Simulation summary

According to PW91, GeTe in P63/mmc has a cell volume per atom of 27.8 Å³/atom. In experiments on GeTe (Fm-3m), the volume is 27.27 Å³/atom (diffraction).